DFT results

Task: estimate the PBEsol result for NiSi2 (space group Fm-3m) (at 8 GPa).
Answer: DOS within ~0.2 eV of E_F 0.289 states/eV per atom, avg. Fermi velocity v_F 6.282 10⁵ m/s, direction-averaged ω_p 5.356 eV and (ρλ)_avg over directions 13.21 10⁻¹⁶ Ω m²
In experiments on NiSi2 (Fm-3m) at ambient pressure, the plasma energy is 4.6 eV (Drude fit to optical constants).

Task: estimate the TASK result for B3 BeTe (6 GPa).
Answer: calculated minimum vertical band gap 4.559 eV
As measured, BeTe (zinc blende, F-43m) at ambient pressure has a smallest direct gap of 4.1 eV (300 K, optical reflection).